Crystal; Space group; Case; Functional; Remark; Result; experimental value
SnSi3; Pmma; -; DFT-PBEsol; -; near-Fermi-level density of states (DOS, window half-width ≈ 0.2 eV) 0.154 states/eV per atom; -
4H-gold (0001) surface; P63/mmc, no. 194; 7.2 Å film; DFT-PBE; -; near-Fermi-level density of states (DOS, window half-width ≈ 0.2 eV) 0.305 states/eV per atom; -
orthorhombic TiTaGe2Si2 (110) surface; F222, no. 22; 4.2 Å film; DFT (r2SCAN); -; near-Fermi-level density of states (DOS, window half-width ≈ 0.2 eV) 0.363 states/eV per atom; -
orthorhombic ordered Hf0.5Ti0.5B; Pmn21, no. 31; -; r2SCAN+SOC; -; near-Fermi-level density of states (DOS, window half-width ≈ 0.2 eV) 0.449 states/eV per atom; -
rock-salt niobium monocarbide (001) surface; -; 13.4 Å film; DFT-PBE; -; near-Fermi-level density of states (DOS, window half-width ≈ 0.2 eV) 0.343 states/eV per atom; -
orthorhombic HfZr2CN2 (010) surface; Imm2, no. 44; 9.1 Å film; DFT-PBE; -; near-Fermi-level density of states (DOS, window half-width ≈ 0.2 eV) 0.215 states/eV per atom; -
cubic holmium bismuthide (HoBi); Fm-3m, no. 225; (001) surface, 6.3 Å film; DFT (r2SCAN); doubtful: the cells may be in different spin or electronic states, so their differences needn't come from the stated change; "near-Fermi-level density of states (DOS, window half-width ≈ 0.2 eV) 2.631 states/eV per atom; spin polarisation near the Fermi level -84.03 %; max. atomic spin moment m_s 3.575 μ_B"; -
hexagonal NiFe (11-20) surface; P-6m2, no. 187; 7.4 Å film; DFT (r2SCAN); doubtful; "near-Fermi-level density of states (DOS, window half-width ≈ 0.2 eV) 0.760 states/eV per atom; spin polarisation near the Fermi level -65.61 %"; -
tetragonal copper(II) oxide (CuO); P42/mmc, no. 131; -; DFT-PBE; -; "near-Fermi-level density of states (DOS, window half-width ≈ 0.2 eV) 0.551 states/eV per atom; mean carrier speed at the Fermi energy 2.969 10⁵ m/s"; -
rhombohedral ordered Ta0.5Nb0.5C (11-20) surface; R-3m, no. 166; 9.4 Å film; DFT-PBEsol; doubtful; near-Fermi-level density of states (DOS, window half-width ≈ 0.2 eV) 0.388 states/eV per atom; -
trigonal LaAl2Ge2 (11-20) surface; P-3m1, no. 164; 6.5 Å film; PW91+SOC; -; near-Fermi-level density of states (DOS, window half-width ≈ 0.2 eV) 0.330 states/eV per atom; -
YVS6; Pm; sheet, 2 layers; DFT (LDA); -; near-Fermi-level density of states (DOS, window half-width ≈ 0.2 eV) 0.303 states/eV per atom; -
orthorhombic TiVSi4 (110) surface; F222, no. 22; 6.1 Å film; revPBE; -; near-Fermi-level density of states (DOS, window half-width ≈ 0.2 eV) 0.865 states/eV per atom; -
orthorhombic AuCuSn8 (010) surface; C222, no. 21; 5.8 Å film; DFT-PBEsol; doubtful; near-Fermi-level density of states (DOS, window half-width ≈ 0.2 eV) 0.475 states/eV per atom; -
RhCo2; P-3m1; (10-10) surface, 11.3 Å film; DFT-PBEsol; -; "near-Fermi-level density of states (DOS, window half-width ≈ 0.2 eV) 1.307 states/eV per atom; spin polarisation near the Fermi level -48.20 %; max. atomic spin moment m_s 1.953 μ_B"; -
orthorhombic Ti2HgSn (110) surface; Pmmm, no. 47; 7.3 Å film; DFT-PBEsol; -; near-Fermi-level density of states (DOS, window half-width ≈ 0.2 eV) 1.330 states/eV per atom; -
tetragonal SrPd2As2 (100) surface; I4/mmm, no. 139; 4.4 Å film; DFT (r2SCAN); doubtful; near-Fermi-level density of states (DOS, window half-width ≈ 0.2 eV) 0.399 states/eV per atom; -
tetragonal CaCo2P2; I4/mmm, no. 139; -; DFT-PBEsol; -; "near-Fermi-level density of states (DOS, window half-width ≈ 0.2 eV) 0.572 states/eV per atom; spin polarisation near the Fermi level 27.52 %; max. atomic spin moment m_s 0.516 μ_B"; ordered moment 0.35 μB (single crystal, for Co, 4.2 K, zero-field 59Co NMR)
tetragonal Ni2ZnGa (110) surface; P4/mmm, no. 123; 10.1 Å film; DFT-PBE; -; near-Fermi-level density of states (DOS, window half-width ≈ 0.2 eV) 0.561 states/eV per atom; -
C54 TiGe2; Fddd; -; DFT-PBEsol; -; near-Fermi-level density of states (DOS, window half-width ≈ 0.2 eV) 0.357 states/eV per atom; -
Ta2WSi6; -; (001)-oriented film, about 13 Å thick ({0001} on the underlying hexagonal axes), with Hf for the outermost Ta; DFT-PBE; -; near-Fermi-level density of states (DOS, window half-width ≈ 0.2 eV) 0.437 states/eV per atom; -
palladium (Pd); -; (110)-oriented film, about 8 Å thick, with Pt for the outermost Pd; DFT-PBE; -; near-Fermi-level density of states (DOS, window half-width ≈ 0.2 eV) 2.316 states/eV per atom; -
trigonal GeSi3C3Sn (11-20) surface; P3m1, no. 156; 6.7 Å film; DFT-PBEsol; -; near-Fermi-level density of states (DOS, window half-width ≈ 0.2 eV) 0.269 states/eV per atom; -
D03 Fe3Ga (110) surface; -; 6.0 Å film; DFT-PBEsol; -; "near-Fermi-level density of states (DOS, window half-width ≈ 0.2 eV) 0.922 states/eV per atom; spin polarisation near the Fermi level -47.90 %; max. atomic spin moment m_s 2.416 μ_B"; -